Simulation summary

Formula  Symmetry  Case  Method  Remark  Result  measured
L12 ZnPt3  Pm-3m  -  r2SCAN  -  cell volume per atom 14.8 Å3/atom  volume = 14.75 Å³/atom (diffraction)
Na2ZnGeTe4  I-4  -  PBEsol  -  cell volume per atom 32.5 Å3/atom  -
AlAsO4  I-4  in the unit cell of AlPO4  r2SCAN  -  incompressibility 30 GPa  unstrained AlAsO4 (low-quartz type, P3121): bulk modulus = 36 GPa (single crystal, single-crystal X-ray diffraction in diamond-anvil cell)
Na2Ta2SeS3  P3m1  -  r2SCAN  -  computed VBM–CBM gap 0.73 eV  -
Hf3Zr3C  P1  -  PET-MAD-S 1.6 (machine-learned potential)  -  cell volume per atom 20.7 Å3/atom  -
HfZrRh2As2  R3m  -  r2SCAN  -  volumetric mass density 9.353 g cm⁻³; mean nearest-neighbor separation 2.610 Å; unit cell dimension a 4.282 Å; lattice constant c 20.98 Å; average nearest-neighbor distance at the 4-coordinate As site 2.622 Å  -
Ga2Te5  I4/m  uniaxial strain ε = +1.2% along [001]  PBEsol  without LO-TO splitting  highest phonon wavenumber at q = 0 (without LO–TO splitting) 225 cm-1  -
CsClF6  R-3m  -  HISS  -  computed VBM–CBM gap 5.20 eV  -
Ba2AlTaO6  P4/mmm  -  HSE06  -  formation energy -3.10 eV atom⁻¹  -
In2PbBr6  R3  -  HSE06  -  computed VBM–CBM gap 2.80 eV  -
ScHf2Cu3  P4/mmm  -  PBEsol  -  incompressibility 121 GPa  -
Ba2Rh2Si3Ge3  C2  uniaxial ε_[001] = -2.25%, ε_⊥ = 0  r2SCAN  -  wavenumber of the lowest-lying optical phonon at the Brillouin zone centre (negative if imaginary) 81.03 cm-1  -